At the HSE06 level, LiBF$_{4}$ in I4$_{1}$/amd, #141 shows a theoretical smallest direct gap of 11.57 eV.
At the HSE06 level, CsV$_{2}$SbO$_{8}$ in P2$_{1}$/c, #14 shows a theoretical smallest direct gap of 4.58 eV.
According to HSE06, ArCl$_{2}$ in Ibam, #72 has a theoretical smallest direct gap of 3.75 eV.
According to HSE06, Na$_{2}$LiPO$_{4}$ in I$\bar{4}$, #82 has a theoretical smallest direct gap of 7.04 eV.
At the HSE06 level, PoO$_{2}$ in Fm$\bar{3}$m, #225 shows a theoretical smallest direct gap of 4.31 eV and a mass per unit volume of 10.03 g/cm3. Experimentally, it has a density of 8.9 g/cm³.
At the HSE06 level, Pb$_{3}$O$_{2}$Br$_{2}$ in Pnma, #62 shows a theoretical smallest direct gap of 3.24 eV and a theoretical band gap in the presence of spin-orbit coupling of 2.96 eV.
According to HSE06, TlLaS$_{2}$ in R$\bar{3}$m, #166 has a theoretical smallest direct gap of 3.20 eV and a theoretical band gap in the presence of spin-orbit coupling of 2.60 eV.
At the HSE06 level, cubic SrZrO$_{3}$ in Pm$\bar{3}$m, #221 shows a theoretical smallest direct gap of 5.27 eV.
At the HSE06 level, Cs$_{3}$BiF$_{6}$ in Fm$\bar{3}$m, #225 shows a theoretical smallest direct gap of 6.02 eV, a mass per unit volume of 4.56 g/cm3 and an E$_{compound}$ − E$_{competing}$ phases of 41 meV/atom.
According to r2SCANh, RbTlI6 in Pmn21 has a theoretical smallest direct gap of 2.56 eV, a theoretical band gap in the presence of spin-orbit coupling of 2.30 eV and a mass per unit volume of 4.99 g/cm3.
At the HSE06 level, HfZrSe3S3 in Pm shows a theoretical smallest direct gap of 1.33 eV.
According to HSE06, Na$_{2}$TlBi in Fm$\bar{3}$m, #225 has a theoretical smallest direct gap of 0.43 eV.
At the HSE06 level, Ba$_{3}$PI$_{3}$ in Pm$\bar{3}$m, #221 shows a theoretical smallest direct gap of 1.38 eV.
According to HSE06, In2Se3 in P21/m has a theoretical smallest direct gap of 1.68 eV. Measurements on In2Se3 (phase not stated) find a smallest direct gap of 1.42 eV (direct).
According to HSE06, LiCaLaCl6 in P3 has a theoretical smallest direct gap of 6.00 eV.
According to HSE06, BaMg$_{2}$F$_{6}$ in P4/mmm, #123 has a theoretical smallest direct gap of 9.53 eV.
At the HSE06 level, K4Ta4Si3O18 in P-43m shows a theoretical smallest direct gap of 5.48 eV and a theoretical band gap in the presence of spin-orbit coupling of 5.27 eV.
At the HSE06 level, ZnI2 in I-42d shows a theoretical smallest direct gap of 3.99 eV. When ZnI2 (I41/acd) is measured, the band gap is 4.75 eV.
According to HSE06, CuInTe2 in I-42d has a theoretical smallest direct gap of 0.97 eV. In experiments on CuInTe2 (I-42d), the band gap is 0.95 eV.
At the HSE06 level, orthorhombic ZnSb in Pbca shows a theoretical smallest direct gap of 1.00 eV.
At the HSE06 level, Cs$_{2}$BeInBr$_{5}$ in I4/mcm, #140 shows a theoretical smallest direct gap of 4.09 eV.
At the HSE06 level, NdTaO4 in C2/c (remark: 4f levels left out) shows a theoretical smallest direct gap of 5.87 eV.
At the r2SCAN+rVV10 level, Ag$_{2}$HgAs$_{2}$ in Cmcm, #63 shows a theoretical smallest direct gap of 0.76 eV.
At the r2SCAN level, TiGeO$_{4}$ in Pnc2, #30 shows a theoretical smallest direct gap of 3.19 eV.